Computed values

When Nb2O2IBr3 (space group P1) is calculated with HISS, the computed electronic band gap is 2.12 eV. We ran HSE on Al2BaO4 (space group Ama2) ((001) plane strained biaxially by +1%) and found that its computed electronic band gap is 5.56 eV. Experimentally, Al2BaO4 (P63) has an optical gap of 6.5 eV (roughly, at 10 K, by ultraviolet excitation spectroscopy, on a powder).